Calculated properties

HSE run on vacancy-ordered double perovskite potassium hexachlorotitanate finished: calculated band gap = 3.44 eV
GGA-PBE run on Ge5Pb3S3Se5, 2D slab, lattice fixed to that of Sn3Ge5S3Se5 (remark: doubtful) finished: electron affinity = 4.26 eV
HSE06@PBE run on matlockite (PbFCl) (P4/nmm), +1.5% biaxial strain in the (001) plane finished: calculated smallest direct gap = 4.507 eV [measured: unstrained PbFCl (P4/nmm): optical gap 4.59 eV (single crystal, transmission edge)]
GGA-PBEsol run on Ba2RuSnO6 (barium ruthenium tin oxide) (P4/mmm), ε_biax = -1% in the (001) plane (remark: doubtful) finished: magnetic moment = 0.03 μB/atom
GGA-PBEsol run on ordered PbSe0.5Te0.5 (R-3m), lattice fixed to that of Sn2SeTe finished: mean distance to the nearest neighbour = 3.024 Å, mean distance from the Pb site to its 6 nearest neighbours = 3.059 Å
GGA-PBEsol run on Al2AsGaP2 (Imm2) finished: static dielectric constant = 11.7
GGA-PBEsol run on AlBGa2P4 (Cm) finished: formation energy = -0.31 eV/atom
PBE+U run on Cs2Bi2Ni2O7 (cesium bismuth nickel oxide) (P-3m1) finished: largest spin moment on one atom = 2.040 μB
HSE06@PBE run on O10PdPtTe4 (P-1) finished: calculated band gap = 1.93 eV
GGA-PBE run on SnPtSe4 (tin platinum selenide), 2D slab finished: ionization potential = 5.42 eV
GGA-PBEsol run on K2NaAs (potassium sodium arsenide) (P63/mmc) finished: lattice constant a = 5.307 Å, lattice constant c = 10.43 Å, density = 2.300 g/cm³, mean distance to the nearest neighbour = 3.251 Å
DFT-LDA run on WO3 (Pm-3m), +1.6% biaxial strain in the (110) plane, other dimensions held (remark: doubtful) finished: lowest optical phonon at the zone centre (negative if imaginary) = -369.9 cm⁻¹
SevenNet-0+D3(BJ) (machine-learned potential) run on Li6LaYP4 (lithium lanthanum yttrium phosphide) (P2/m) finished: formation energy = -1.07 eV/atom
PET-OMat-S (machine-learned potential) run on α-germanium telluride (remark: without LO-TO splitting) finished: highest zone-center phonon = 148 cm-1 [measured: highest zone-centre phonon 127 cm⁻¹ (rhombohedral ferroelectric, Raman scattering)]
SCAN run on Fe2OS2Sr (Pmmn) finished: largest spin moment on one atom = 3.461 μB [measured: ordered moment 3.3 μB (for Fe, 10 K, neutron powder diffraction)]
GGA-PBE run on BiAlO3 (bismuth aluminum oxide) (R3m), under 2.5 GPa finished: hole mass (harmonic mean over directions) = 1.408 m_e